DFT results

MoS2TaTe2 [P3m1], pressurized to 2 GPa by r2SCAN+rVV10 => DOS near E_F (about ±0.2 eV) 0.587 states/eV per atom
CNTi2 [P-3m1], keeping the Zr2CN lattice by PBE => DOS near E_F (about ±0.2 eV) 0.570 states/eV per atom, average v_F 2.867 10⁵ m/s
NbS4Sn [P-6m2] by LDA => DOS near E_F (about ±0.2 eV) 0.527 states/eV per atom
Pd4InGa [P-6m2] by PBE => DOS near E_F (about ±0.2 eV) 0.292 states/eV per atom
AgGaSeTe [P4mm], on the lattice of NaGaSeTe by LDA => DOS near E_F (about ±0.2 eV) 0.590 states/eV per atom, average v_F 5.273 10⁵ m/s
As4CMoW4 [P3m1], (11-20) biaxial strain, ε = -0.75% by r2SCAN => DOS near E_F (about ±0.2 eV) 0.380 states/eV per atom, strain energy per atom 2.475 meV/atom, mean in-plane stress (negative in compression) -3.622 GPa
Cu2MnSn [Cmcm] by PBEsol => DOS near E_F (about ±0.2 eV) 0.497 states/eV per atom, electron spin polarization in an energy window around E_F -20.63 %, largest local magnetic moment (spin contribution) 3.124 μ_B; vs measured: Cu2MnSn (Heusler, Fm-3m): ordered moment = 4.1 μB (for Mn)
BaSrPd4Sb4 [C2/m] by PBE => DOS near E_F (about ±0.2 eV) 0.463 states/eV per atom
AuCu I, pressurized to 3 GPa by WC => DOS near E_F (about ±0.2 eV) 0.305 states/eV per atom
indium [Pm-3m] by PBE => DOS near E_F (about ±0.2 eV) 0.567 states/eV per atom
N3Ti2Zr [P-3m1], -1.5% axial strain in the [0001] direction by rev-vdW-DF2 => DOS near E_F (about ±0.2 eV) 0.362 states/eV per atom, strain energy per atom 2.490 meV/atom, tension-positive uniaxial stress -5.226 GPa
MgPt [P213], (001) biaxial strain, ε = -1% by WC => DOS near E_F (about ±0.2 eV) 0.402 states/eV per atom
NiZn [R-3m], optimized from the CuPt prototype by PBE => DOS near E_F (about ±0.2 eV) 0.768 states/eV per atom, average v_F 4.173 10⁵ m/s, ΔE relative to the CsCl-type structure 98.71 meV/atom
1T-titanium diselenide [P-3m1] by LDA (VWN)+SOC => DOS near E_F (about ±0.2 eV) 0.330 states/eV per atom, average v_F 4.140 10⁵ m/s
Cd2HfO6Zr [Fm-3m] by SCAN (remark: doubtful) => DOS near E_F (about ±0.2 eV) 0.031 states/eV per atom
vanadium dioxide [Pnnm], keeping the MnO2 lattice by PBEsol => DOS near E_F (about ±0.2 eV) 0.900 states/eV per atom, largest local magnetic moment (spin contribution) 0.243 μ_B
MnZn [Pm-3m] by PBEsol => DOS near E_F (about ±0.2 eV) 0.519 states/eV per atom, average v_F 2.821 10⁵ m/s, electron spin polarization in an energy window around E_F -45.34 %, largest local magnetic moment (spin contribution) 2.758 μ_B; vs measured: Mn0.50Zn0.50 (alloy, β1, CsCl type, Pm-3m): ordered moment = 3.4 μB (for Mn, canted, total Mn moment, neutron diffraction)
Ba2O6TaTi [P4/mmm] by r2SCAN => DOS near E_F (about ±0.2 eV) 0.239 states/eV per atom
CuNi [P-6m2] by PBEsol (remark: doubtful) => DOS near E_F (about ±0.2 eV) 0.829 states/eV per atom
Ge2Rh2Y [I4/mmm] by r2SCAN => DOS near E_F (about ±0.2 eV) 0.433 states/eV per atom
dititanium nitride [I41/amd], keeping the Mo2N lattice by PBE => DOS near E_F (about ±0.2 eV) 0.592 states/eV per atom
ZrSiTe [P4/nmm] by r2SCAN+rVV10 => DOS near E_F (about ±0.2 eV) 0.223 states/eV per atom
PtReS6Sn [P3m1] by rev-vdW-DF2 => DOS near E_F (about ±0.2 eV) 0.275 states/eV per atom, electron spin polarization in an energy window around E_F 70.99 %, largest local magnetic moment (spin contribution) 0.797 μ_B
Ni [Fm-3m] by optB88-vdW => DOS near E_F (about ±0.2 eV) 1.697 states/eV per atom, average v_F 2.785 10⁵ m/s, electron spin polarization in an energy window around E_F -79.60 %, largest local magnetic moment (spin contribution) 0.613 μ_B; vs measured: ordered moment = 0.6 μB (for Ni, reduced to saturation at 0 K)
MoN2Ti [P-6m2] by PBE => DOS near E_F (about ±0.2 eV) 0.341 states/eV per atom, average v_F 2.043 10⁵ m/s
As3BiNi4 [Pmm2], -1% axial strain in the [100] direction by r2SCAN => DOS near E_F (about ±0.2 eV) 0.562 states/eV per atom
C2TaW [P3m1] by PBE => DOS near E_F (about ±0.2 eV) 0.591 states/eV per atom, average v_F 3.705 10⁵ m/s
WC-type niobium nitride [P-6m2], (11-20) biaxial strain, ε_∥ = +1.5%, ε_⊥ = 0 by PBE => DOS near E_F (about ±0.2 eV) 0.103 states/eV per atom, strain energy per atom 11.41 meV/atom, mean in-plane stress (negative in compression) 11.13 GPa
Cu3GaNi3Ta [Pmmm] by r2SCAN => DOS near E_F (about ±0.2 eV) 0.856 states/eV per atom
AuCuGe2Zn2 [R3m], -1% axial strain in the [0001] direction by optB88-vdW => DOS near E_F (about ±0.2 eV) 0.302 states/eV per atom
Br2Sb2TiZr, two-dimensional (2D) nanosheet, keeping the ZrTiAs2Br2 lattice by revPBE (remark: doubtful) => DOS near E_F (about ±0.2 eV) 0.553 states/eV per atom
Al3Ir [R-3m], -1.6% axial strain in the [1-100] direction by LAK => DOS near E_F (about ±0.2 eV) 0.350 states/eV per atom